Ga2Al2GeO8 (C2/m) / MACE-MPA-0+D3(BJ) (machine-learned potential) (remark: without LO-TO splitting) / highest-frequency Γ mode without LO–TO splitting: 830 cm⁻¹
zinc-blende aluminum monophosphide, uniaxially strained by +1.2% along [110] / PBE / minimum optical phonon frequency ω_min at the Γ point (imaginary modes negative): 423.5 cm⁻¹
Ni5Hf (F-43m), at a pressure of 10 GPa / PBE / volume: 11.8 A^3/atom
In2SrAs2 (P63/mmc), -3.6% strain along [11-20], no Poisson relaxation / r2SCAN / minimum optical phonon frequency ω_min at the Γ point (imaginary modes negative): 31.89 cm⁻¹
TiHfSr2O6 (P4/mmm) / GLLB-SC / electron effective mass m*: 0.89 mₑ
dihydrogen monoxide (P42nm), uniaxially strained by +1.2% along [001] / r²SCAN+D3(BJ) / harmonic mean of the directional hole effective masses: 2.288 mₑ / strain energy per atom: 0.016 meV/atom / σ (uniaxial, tension positive): 0.290 GPa
SnInNb6 (Pm-3) / MACE-MPA-0 (machine-learned potential) / minimum optical phonon frequency ω_min at the Γ point (imaginary modes negative): 74.45 cm⁻¹
Sn2S3Se (P3m1) / PBE+D3(BJ) / DOS within ~0.2 eV of E_F: 0.361 states/eV per atom
ordered Cd0.5Hg0.5S (P3m1) / Stillinger-Weber (force field) (remark: without LO-TO splitting) / highest-frequency Γ mode without LO–TO splitting: 370 cm⁻¹
MoWSe2Te2 (P3m1), uniaxially strained by -0.75% along [11-20] / HSE06 / calculated electronic band gap: 0.93 eV
HfPtSe4 (C2/m) / LDA / heat of formation: -0.77 eV atom⁻¹
SnCrTe3 (R-3) / rev-vdW-DF2 / net spin moment: 0.60 μB per atom
VTi3O8 (P-4m2), uniaxially strained by -1.6% along [001] / PBE / DOS within ~0.4 eV of E_F: 0.244 states/eV per atom / near-E_F spin polarization: 86.45 % / highest spin magnetic moment among all atomic sites: 0.944 μ_B / strain energy per atom: 1.091 meV/atom / σ (uniaxial, tension positive): -1.707 GPa
AlBi3O6 (R3) / PBEsol / electron effective mass m*: 1.41 mₑ
ordered Ge0.1Si0.9 (I-4m2) / PBE0 / calculated electronic band gap: 1.73 eV
SnZr2Pb3O9 (Amm2) / PBE+U / calculated min. direct gap: 2.767 eV
VTaSe5 (I4mm) / r2SCAN / net spin moment: 0.12 μB per atom
PbSnBa2O6 (P4/mmm), P4/mmm ordering, 67% unlike pairs / HSE06 (remark: doubtful: it includes the strain energy of another functional's geometry) / E − E(Fm-3m ordering): 3.401 meV/atom
PdNi4Zr (F-43m) / PBEsol / heat of formation: -0.47 eV atom⁻¹
scandium trichloride (R-3) / rVV10 / volume: 25.7 A^3/atom; vs lab value: volume = 26.11 Å³/atom (293 K, diffraction)
Zn2CdMg2Te5 (Imm2) / MACE-MPA-0 (machine-learned potential) (remark: without LO-TO splitting) / highest-frequency Γ mode without LO–TO splitting: 261 cm⁻¹
CoFeGe2 (P21), in the FeCoSi2 lattice / PBEsol / net spin moment: 0.25 μB per atom
YBe2N2Cl (P-6m2), -1.6% (0001) biaxial strain / LDA / calculated electronic band gap: 0.64 eV
ZnCdSeTe (P3m1), +2.25% (11-20) biaxial strain / Stillinger-Weber (force field) / strain energy per atom: 8.601 meV/atom / mean biaxial stress (tension positive): 2.157 GPa
AlGaPSb (Pmm2), +2% (010) biaxial strain / LDA / strain energy per atom: 8.355 meV/atom / mean biaxial stress (tension positive): 2.769 GPa
La4N2Se3 (Pnnm) / PBE (remark: without LO-TO splitting) / highest-frequency Γ mode without LO–TO splitting: 492 cm⁻¹
ordered W0.75Mo0.25O3 (I4mm), uniaxially strained by +2% along [110] / LDA / mean lateral strain ε_lat: -0.709 %
ordered Ge0.75Si0.25 (P-6m2), uniaxially strained by -1.5% along [0001] / HSEsol / calculated min. direct gap: 0.787 eV
PtCo (P63/mmc) / r2SCAN / heat of formation: -0.07 eV atom⁻¹; vs lab value: PtCo (P4/mmm): formation enthalpy = -25 kJ/mol (thermochemical compilation)
SnHf3O8 (Amm2), uniaxially strained by -1.5% along [001] / PBE / longest Sn bond length in the first coordination shell: 2.084 Å / mean lateral strain ε_lat: 0.168 %
ordered In0.5Ga0.5N (P3m1), uniaxially strained by +1.5% along [1-100] / PW91 / harmonic mean of the directional hole effective masses: 0.140 mₑ
In3Al2GaN3As3 (Cm) / PBE / volume: 19.9 A^3/atom